DFT results

Compound  Space group  experiment  Method  Result
FeHgBa2S4  P4/mmm, tetragonal  -  SevenNet-l3i5 (machine-learned potential)  elastic stiffness coefficient c44 5.65 GPa
ordered InSe0.5S0.5  P-6m2, hexagonal  -  SevenNet-0+D3(BJ) (machine-learned potential)  elastic stiffness coefficient c44 8.58 GPa
MgSrSi  P4/nmm, tetragonal  -  PET-OMAD-S (machine-learned potential)  elastic stiffness coefficient c44 30.98 GPa; Poisson's ratio from the Hill-averaged bulk and shear moduli 0.196; longitudinal wave velocity of the polycrystalline aggregate 5.264 km s⁻¹; polycrystalline transverse sound velocity 3.238 km s⁻¹; Debye characteristic temperature from elastic data 363.4 K
rutile SnO2  P42/mnm, tetragonal  C44 103.1 GPa (single crystal, 300 K), Poisson's ratio 0.29 (298 K), longitudinal speed of sound 7.14 km/s (rutile, polycrystal), transverse speed of sound 3.4 km/s (cassiterite), Debye temperature 554.8 K (rutile, 298 K, from elastic constants, Hill average of measured single-crystal constants)  CHGNet 0.3.0 (machine-learned potential)  elastic stiffness coefficient c44 54.14 GPa; Poisson's ratio from the Hill-averaged bulk and shear moduli 0.334; longitudinal wave velocity of the polycrystalline aggregate 5.779 km s⁻¹; polycrystalline transverse sound velocity 2.889 km s⁻¹; Debye characteristic temperature from elastic data 414.7 K
Nb2Ta2HfC5  R3m, rhombohedral  -  SevenNet-0 (machine-learned potential)  elastic stiffness coefficient c44 179.0 GPa; Poisson's ratio from the Hill-averaged bulk and shear moduli 0.301; longitudinal wave velocity of the polycrystalline aggregate 6.464 km s⁻¹; polycrystalline transverse sound velocity 3.452 km s⁻¹; Debye characteristic temperature from elastic data 507.6 K
SnNb2C MAX phase  -  -  PET-OMat-S (machine-learned potential)  elastic stiffness coefficient c44 95.47 GPa
Mo  -  C44 110 GPa (bcc, single crystal, 298 K), Poisson's ratio 0.293 (bcc, 298 K), longitudinal speed of sound 6.29 km/s (293 K), transverse speed of sound 3.35 km/s (polycrystal, 295 K), Debye temperature 459 K  DFT (PBE)  elastic stiffness coefficient c44 100.2 GPa; Poisson's ratio from the Hill-averaged bulk and shear moduli 0.300; longitudinal wave velocity of the polycrystalline aggregate 6.470 km s⁻¹; polycrystalline transverse sound velocity 3.457 km s⁻¹; Debye characteristic temperature from elastic data 456.9 K
ordered Hg0.5Zn0.5Te  P-4m2, tetragonal  -  PET-OMat-S (machine-learned potential)  elastic stiffness coefficient c44 24.45 GPa; Poisson's ratio from the Hill-averaged bulk and shear moduli 0.301; longitudinal wave velocity of the polycrystalline aggregate 3.019 km s⁻¹; polycrystalline transverse sound velocity 1.611 km s⁻¹; Debye characteristic temperature from elastic data 166.9 K
Pd  Fm-3m  C44 71.7 GPa (single crystal), Poisson's ratio 0.394 (fcc, 298 K, annealed), longitudinal speed of sound 4.68 km/s, transverse speed of sound 1.9 km/s (fcc), Debye temperature 274 K (bulk value)  DFT (PBE)  elastic stiffness coefficient c44 63.15 GPa; Poisson's ratio from the Hill-averaged bulk and shear moduli 0.383; longitudinal wave velocity of the polycrystalline aggregate 4.412 km s⁻¹; polycrystalline transverse sound velocity 1.921 km s⁻¹; Debye characteristic temperature from elastic data 260.1 K
ZnSiN2  P-6m2  -  DFT (PBE)  elastic stiffness coefficient c44 110.5 GPa
PbGe3  P-4m2, tetragonal  -  SevenNet-l3i5 (machine-learned potential)  elastic stiffness coefficient c44 14.98 GPa; Poisson's ratio from the Hill-averaged bulk and shear moduli 0.374; longitudinal wave velocity of the polycrystalline aggregate 3.311 km s⁻¹; polycrystalline transverse sound velocity 1.486 km s⁻¹; Debye characteristic temperature from elastic data 163.7 K
Cd3SSe2  I-4m2, tetragonal  -  MACE-MPA-0 (machine-learned potential)  elastic stiffness coefficient c44 20.19 GPa; Poisson's ratio from the Hill-averaged bulk and shear moduli 0.359; longitudinal wave velocity of the polycrystalline aggregate 3.438 km s⁻¹; polycrystalline transverse sound velocity 1.610 km s⁻¹; Debye characteristic temperature from elastic data 175.9 K
ordered In0.5Ga0.5As  P3m1, trigonal  -  PET-MAD-S 1.6 (machine-learned potential)  elastic stiffness coefficient c44 26.88 GPa; Poisson's ratio from the Hill-averaged bulk and shear moduli 0.270; Vickers hardness HV from an empirical formula 4.780 GPa; longitudinal wave velocity of the polycrystalline aggregate 4.306 km s⁻¹; polycrystalline transverse sound velocity 2.419 km s⁻¹; Debye characteristic temperature from elastic data 271.7 K
Mg2SnSiO6  R3  -  rigid-ion Morse (force field)  elastic stiffness coefficient c44 51.60 GPa; Poisson's ratio from the Hill-averaged bulk and shear moduli 0.302; longitudinal wave velocity of the polycrystalline aggregate 7.477 km s⁻¹; polycrystalline transverse sound velocity 3.980 km s⁻¹; Debye characteristic temperature from elastic data 608.2 K
AlGa2In3As6  P3m1, trigonal  -  PET-OMat-S (machine-learned potential)  elastic stiffness coefficient c44 25.33 GPa
Pd3Cu3Sb2  I-4m2, tetragonal  -  MACE-MPA-0 (machine-learned potential)  elastic stiffness coefficient c44 38.91 GPa